{"formula": "Mg2SeS", "sg": "P-4m2", "xc": "r²SCAN", "electronic part of the relative permittivity at the r²SCAN level": 4.01}
{"formula": "yttrium metaborate", "sg": "C2/c, #15", "xc": "r2SCAN+rVV10", "D_calc [g/cm³]": 3.81, "decomposition energy ΔE_d (compound minus competing phases) [meV/atom]": 6, "crystal binding energy relative to isolated atoms [eV per atom]": 7.05}
{"formula": "Hg5TeS4", "sg": "I-4m2", "xc": "r2SCAN+rVV10", "volume [Å³/atom]": 27.3}
{"formula": "Zr5FeSb3", "sg": "P6_3/mcm, #193", "xc": "r²SCAN", "D_calc [g/cm³]": 7.76, "decomposition energy ΔE_d (compound minus competing phases) [meV/atom]": 19, "crystal binding energy relative to isolated atoms [eV per atom]": 5.22, "density of states at the Fermi energy [per eV per atom]": 0.56}
{"formula": "WSb2O6", "sg": "P-1, #2", "xc": "HSE", "calculated bandgap energy [eV]": 2.46, "observed": "WSb2O6 (P-1): band gap = 2.38 eV (nanostructure, UV-vis absorption edge of a suspension)"}
{"formula": "Th4OsSe3", "sg": "P2/c, #13", "xc": "r2SCAN+rVV10", "formation energy [eV per atom]": -1.46}
{"formula": "Ni3O4", "sg": "Cmmm, #65", "xc": "r2SCAN, with faces that a learned potential relaxed and DFT didn't", "E_form of a 5 nm particle from MLFF-relaxed slabs not re-relaxed in DFT [eV per atom]": -1.002}
{"formula": "Zr2Co2Ga", "sg": "P4/mbm, #127", "xc": "r²SCAN", "average formation energy E_f for a vacancy set [eV]": 1.23}